Simulation summary

Q: What does DFT-LDA give for PbCdI4 (space group P3m1)?
A: The atomic volume is 37 A^3/atom.

Task: estimate the PBE+D3 result for BiSb (space group P21/m, no. 11) (-1% uniaxial deformation along [001]) (remark: doubtful).
Answer: E_strain 0.808 meV atom⁻¹

Q: What does r2SCAN meta-GGA give for Al2B3N3P2 (space group Cm) (at 5 GPa)?
A: The calculated minimum direct band gap is 1.810 eV.

Task: estimate the PBE0@PBE result for zincblende SiC (under 7.5 GPa pressure).
Answer: calculated VBM–CBM gap 2.9 eV
When SiC (3C, F-43m) at ambient pressure is measured, the band gap is 2.4 eV (indirect).

Q: What does r2SCAN meta-GGA give for stannite Cu2HgSiTe4 (space group I-42m, no. 121) (-3.6% biaxial strain parallel to (001))?
A: The atomic volume is 27 A^3/atom.

Q: What does DFT (PBEsol) give for Al2PAs (space group P3m1) (-0.8% uniaxial strain along [0001])?
A: The calculated VBM–CBM gap is 1.6 eV.

Q: What does SevenNet-0 (machine-learned potential) give for InScO3 (space group P2/m, no. 10) (remark: without LO-TO splitting)?
A: The highest optical phonon frequency at Γ is 580 cm^-1.

Q: What does DFT (PBEsol) give for ordered Sc0.5Al0.5N (space group R-3m, no. 166)?
A: The minimum optical phonon frequency ω_min at the Γ point (imaginary modes negative) is 217.3 cm^-1 and the average electronic part of the relative permittivity is 8.108.

Task: estimate the DFT (PBEsol) result for VSnSe4 (space group P-3m1, no. 164) (+2% uniaxial deformation along [11-20]).
Answer: magnetic moment per atom 0.2 μB/atom

Task: estimate the PET-OMAD-S (machine-learned potential) result for WO3 (space group Pm-3m, no. 221) (-1% biaxial strain parallel to (110)) (remark: without LO-TO splitting).
Answer: highest optical phonon frequency at Γ 624 cm^-1

Task: estimate the HSE06 hybrid DFT result for ordered SnS0.5Se0.5 (space group R-3m, no. 166).
Answer: calculated minimum direct band gap 0.148 eV

Q: What does HSE06 hybrid DFT give for SnSi6Ge7 (space group R3m) (+2% uniaxial strain along [0001])?
A: The calculated VBM–CBM gap is 0.2 eV.

Q: What does DFT (PBEsol) give for ordered AlP0.25As0.5Sb0.25 (space group Pm, no. 6) (+2.4% uniaxial deformation along [001])?
A: The calculated VBM–CBM gap is 0.6 eV.

Q: What does DFT (PBEsol) give for Cu3Se2 (space group P-421m)?
A: The atomic volume is 17 A^3/atom.
In the lab, it shows a volume of 17.56 Å³/atom (diffraction).

Task: estimate the DFT (PBE) result for Ga3PNSb (space group Imm2).
Answer: formation energy 0.0 eV atom⁻¹

Q: What does DFT (PBE) give for W4Ag (space group Fmmm, no. 69) (+2.4% biaxial strain parallel to (001))?
A: The d_max from Ag to its first coordination shell is 3.303 Å and the out-of-plane strain ε⊥ for the (001) orientation is -1.954 %.

Q: What does DFT (PBEsol) give for ordered ZnS0.5Te0.5 (space group P3m1, no. 156) (-1.5% biaxial strain parallel to (11-20)) (remark: without LO-TO splitting)?
A: The highest optical phonon frequency at Γ is 308 cm^-1.

Q: What does LAK give for La2FeCoO6 (space group C2/c, no. 15) (remark: doubtful: it includes the strain energy of another functional's geometry)?
A: The configurational energy (P-1 ordering taken as zero) is 29.51 meV atom⁻¹.

Q: What does PBE+D3(BJ) give for WMo2S6 (space group Cm) (-0.75% uniaxial strain along [010])?
A: The atomic volume is 17 A^3/atom.

Task: estimate the DFT (PBEsol) result for ordered Ta1.5Nb1.5Sn (space group R32, no. 155).
Answer: mass density 12.08 g cm⁻³, mean distance to the closest neighbouring atom 2.706 Å, a 7.436 Å, c-axis lattice parameter 9.117 Å and mean distance d_avg of the 12 nearest atoms from the Sn site 2.940 Å

Q: What does DFT (PBEsol) give for GaAl2P2Sb (space group Imm2, no. 44)?
A: The hole eff. mass (directional harmonic avg.) is 0.233 mₑ, the Voigt–Reuss–Hill shear modulus is 39.50 GPa and the Hill-averaged Young's modulus is 100.3 GPa.

Task: estimate the PET-OMat-S (machine-learned potential) result for Ni6InBi (space group Pmm2) (remark: without LO-TO splitting).
Answer: highest optical phonon frequency at Γ 243 cm^-1

Q: What does DFT (PBE) give for ordered Ta0.5Nb1.5Se3 (space group Pm, no. 6) (-1% biaxial strain parallel to (001))?
A: The atomic volume is 20 A^3/atom.

Q: What does DFT (PBE) give for PdNiSi2 (space group Pmn21, no. 31) (-2% biaxial strain parallel to (100))?
A: The atomic volume is 14 A^3/atom.